Computed values

We ran SevenNet-0 (machine-learned potential) on LiNbS2 (space group P-6m2) and found that its bulk modulus B is 63 GPa.
When BaPbGe2O6 (space group P4/mmm) is calculated with MACE-MPA-0 (machine-learned potential), the V/N is 12.3 Å³/atom.
We ran DFT-r2SCAN on WO3 (space group Pm-3m) and found that its mass density is 6.973 g cm⁻³, its mean nearest-neighbour distance is 1.904 Å and its unit cell dimension a is 3.808 Å. As measured, WO3 (Pm-3m) has a = 3.772 Å (powder). As measured, WO3 (P21/c) has a density of 7.16 g/cm³ (specific gravity).
When CsCl-type YMg is calculated with DFT-PBEsol, the elastic stiffness constant C44 is 40.26 GPa and the Poisson's ratio (Hill) is 0.291. Measurements on it find a C44 of 39 GPa.
We ran PBE+D3(BJ) on In2AlTe2S2 (space group P3m1) (at p = 4.5 GPa) and found that its density of states at the Fermi level is 0.469 states/eV per atom.
We ran MACE-MPA-0 (machine-learned potential) on K2Ta2P3Cl3 (space group Amm2) and found that its V/N is 23.1 Å³/atom.
We ran MACE-MPA-0 (machine-learned potential) on Li4SiCO6 (space group C2) and found that its V/N is 10.6 Å³/atom.
When In2Sn5 (space group C2/m) (+2% [100] uniaxial strain, lateral dimensions fixed) is calculated with DFT-PBE, the calculated band gap is 0.00 eV.
When BaSrCdO3 (space group Imm2) is calculated with DFT-PBE, the me* is 0.40 m0.
When Fe2CoPt (space group P2/m) is calculated with DFT-PBE, the mean Pt-site bond distance (CN = 12) is 2.627 Å.
We ran DFT-PBEsol on AgCo (space group P-6m2) (remark: doubtful) and found that its DOS within ~0.2 eV of EF is 1.170 states/eV per atom and its spin polarisation of the electronic states near the Fermi level is -74.04 %.
When marcasite iron ditelluride (+2% [010] uniaxial strain, lateral dimensions fixed) is calculated with DFT-PBE, the mean nearest-neighbour distance is 2.576 Å, the min. Te–1NN distance is 2.576 Å and the longest Te bond length in the first coordination shell is 2.596 Å.
We ran DFT-PBEsol on NiCu5Al2 (space group R-3m) (under biaxial strain of -2% in the (11-20) plane) (remark: doubtful) and found that its elastic strain energy is 10.16 meV/atom.
When sphalerite zinc selenide is calculated with MACE-MPA-0 (machine-learned potential), the V/N is 23.7 Å³/atom. In experiments on ZnSe (F-43m), the volume is 22.76 Å³/atom (diffraction).
We ran DFT-PBE on ordered In0.8Ga0.2P (space group I-4m2) (remark: without LO-TO splitting) and found that its top zone-centre optical mode is 332 cm^-1.
When Li2O (space group Fm-3m) (+1.2% biaxial strain in the (001) plane) is calculated with DFT-PBE, the static dielectric constant κ is 8.0. In the lab, unstrained Li2O (Fm-3m) shows a static permittivity of 6 (at 7-15 GHz, before irradiation, microwave cavity perturbation).